First-principles data

Formula, Space group, System, Method, Remark, Result, measured
Zn2SnGeO6, R3, under biaxial strain of +1.5% in the (0001) plane, MACE-MPA-0 (machine-learned potential), -, "energy relative to the unstrained cell 5.500 meV/atom; mean in-plane stress, positive in tension 5.191 GPa", -
HfSi5N8, I-4, -, RPBE, doubtful, mean electron mass 0.83 electron masses, -
thiospinel CuTi2S4, -, under biaxial strain of +2% in the (001) plane, GGA-PBE, -, volume 18.3 Å³ per atom, "unstrained CuTi2S4 (Fd-3m): volume 17.89 Å³/atom (293 K, diffraction)"
CaZnO2, P3m1, P = 0.5 GPa, GGA-PBE, -, shear modulus (Hill average) 23.18 GPa; Young's modulus (Hill average) 64.15 GPa; elastic constant C11 127.4 GPa; elastic constant C12 74.58 GPa; elastic constant C13 76.51 GPa, -
dipotassium trisulfide, Cmc2_1, under biaxial strain of -3% in the (001) plane, r²SCAN+D3(BJ)-ATM, -, lowest optical phonon at the zone centre (negative if imaginary) 62.47 cm⁻¹, -
Cs2CuScCl6, P-3m1, under biaxial strain of -0.5% in the (11-20) plane, GGA-PBEsol, -, mean electron mass 1.47 electron masses, -
Sr2HfTiO6, Amm2, under biaxial strain of +3% in the (001) plane, GLLB-SC, -, mean electron mass 2.73 electron masses, -
In4Te2SeS, Fmm2, P = 2 GPa, PET-OMAD-S (machine-learned potential), -, volume 26.4 Å³ per atom, -
Ga4PAs3, Amm2, -, GFN1-xTB (tight binding), -, volume 23.6 Å³ per atom, -
Fe2NiNO, I4mm, under biaxial strain of -1.6% in the (100) plane, GGA-PBE, -, "density of states within about 0.2 eV of the Fermi level 0.860 states/eV per atom; spin polarisation near the Fermi level -54.52 %; largest spin moment on one atom 3.429 μB; energy relative to the unstrained cell 5.189 meV/atom; mean in-plane stress, positive in tension -4.825 GPa", -
SmSbTe, P4/nmm, -, SCAN, -, net moment 1.76 μB per atom, -
Ba2HfSnSe6, P4/mmm, at 2.5 GPa, PET-MAD-S 1.6 (machine-learned potential), -, volume 27.8 Å³ per atom, -
Cd2SnSiO6, R3, -, r²SCAN+D3(BJ), -, volume 11.5 Å³ per atom, -
SnGeTi2O8, Pmmm, +0.8% uniaxial strain along [001], GGA-PBE, -, mean electron mass 0.47 electron masses, -
NaCl-type lanthanum monosulphide, -, P = 1 GPa, r²SCAN+D4, -, volume 24.9 Å³ per atom, LaS (Fm-3m) at ambient pressure: volume 24.24 Å³/atom (diffraction)
YSc2InN4, I4/mmm, under uniaxial strain of +2.25% in the [100] direction, optB88-vdW, -, lowest optical phonon at the zone centre (negative if imaginary) -58.03 cm⁻¹, -
cadmium monosulfide, P6_3mc, under biaxial strain of +1% in the (10-10) plane, Stillinger-Weber (force field), -, "energy relative to the unstrained cell 2.024 meV/atom; mean in-plane stress, positive in tension 1.292 GPa", -
Cd2HgS3, Imm2, -, r²SCAN, -, volume 25.6 Å³ per atom, -
Pb2ZrSnO6, I4mm, under biaxial strain of -0.5% in the (001) plane, DFT-LDA, -, "energy relative to the unstrained cell 0.618 meV/atom; mean in-plane stress, positive in tension -1.414 GPa", -
TiV3Co4Si4, Pm, under uniaxial strain of -0.8% in the [100] direction, revTPSS, -, density of states within about 0.4 eV of the Fermi level 0.722 states/eV per atom, -
GaAl2P2As, Imm2, -, CHGNet 0.3.0+D3(BJ) (machine-learned potential), without LO-TO splitting, top optical phonon 364 cm⁻¹, -
HfTa3, Cmmm, -, WC, -, density of states within about 0.2 eV of the Fermi level 1.470 states/eV per atom, -
fct CoPt, -, P = 3 GPa, GGA-PBEsol, -, volume 12.8 Å³ per atom, CoPt (P4/mmm) at ambient pressure: volume 13.34 Å³/atom (diffraction)
elemental antimony, -, "ultrathin sheet, biaxially strained in plane by -1%", DFT-LDA, -, work function 4.04 eV, -
WCo2Al, Fm-3m, (001)-layered antiferromagnetic order, GGA-PBEsol, -, density 11.06 g/cm³; mean distance to the nearest neighbour 2.532 Å, -
InGaO3, Cm, +2% uniaxial strain along [010], GGA-PBEsol, -, volume 12.1 Å³ per atom, unstrained InGaO3 (P63/mmc): volume 11.42 Å³/atom (diffraction)
MgCdHgS3, P3m1, -, DFT-LDA, -, hole mass (harmonic mean over directions) 0.263 m_e; shear modulus (Hill average) 15.95 GPa; Young's modulus (Hill average) 44.26 GPa; elastic constant C11 94.37 GPa; elastic constant C12 56.73 GPa, -
CsCuO, I4/mmm, -, r²SCAN, -, volume 24.6 Å³ per atom, CsCuO (Ama2): volume 25.60 Å³/atom (diffraction)
ZnCdBi4O12, Pm, under biaxial strain of -0.8% in the (100) plane, RPBE, doubtful: the gap is so narrow that the bands may be crossed or inverted, computed smallest direct gap 0.086 eV, -
lithium gallium diselenide, Ibam, -, GGA-PBE, -, computed smallest direct gap 2.470 eV, "LiGaSe2 (Pna21): band gap 3.65 eV (single crystal, 298 K)"
LiVP2O7, P21, -, PBE+U, -, energy of formation -2.75 eV per atom, -
KO4Cl, F-43m, at 4.5 GPa, GGA-PBEsol, -, computed band gap 5.58 eV, KO4Cl (Pnma) at ambient pressure: band gap 6.0 eV (approximate value)